{"formula": "LiCo5Al6", "sg": "P-3m1", "xc": "DFT (r2SCAN)", "volume [Å³/atom]": 11.5}
{"formula": "InSbSi2", "sg": "No. 122", "xc": "r²SCAN+rVV10", "volume [Å³/atom]": 27.1}
{"formula": "Ca7CdO40Sn16", "sg": "No. 42", "xc": "hybrid DFT (HSE06)", "volume [Å³/atom]": 14.2}
{"formula": "CaO6SiTe", "sg": "No. 149", "xc": "hybrid DFT (HSE06)", "volume [Å³/atom]": 11.8}
{"formula": "InNbO4", "sg": "P2/c", "measured": "volume 11.96 Å³/atom (diffraction)", "xc": "DFT (r2SCAN)", "volume [Å³/atom]": 12.1}
{"formula": "B12Zr", "sg": "No. 225", "measured": "volume 7.81 Å³/atom (140 K, diffraction)", "xc": "DFT (r2SCAN)", "volume [Å³/atom]": 7.8}
{"formula": "Y2CrSbO7", "sg": "Imma", "xc": "r²SCAN+U", "volume [Å³/atom]": 12.0}
{"formula": "CoNi5Y2", "sg": "No. 160", "xc": "DFT (r2SCAN)", "volume [Å³/atom]": 14.2}
{"formula": "Ag16Al7B8InO32", "sg": "No. 82", "xc": "hybrid DFT (HSE06)", "volume [Å³/atom]": 11.1}
{"formula": "Zn35FeO36", "sg": "P3m1", "xc": "DFT (r2SCAN)", "volume [Å³/atom]": 11.8}
{"formula": "LaZnPO", "sg": "P4/nmm", "xc": "hybrid DFT (HSE06)", "volume [Å³/atom]": 18.2}
{"formula": "ordered Hf0.5Ti0.5O2", "sg": "No. 13", "case": "NSP calculation", "xc": "r²SCAN+U", "volume [Å³/atom]": 11.1}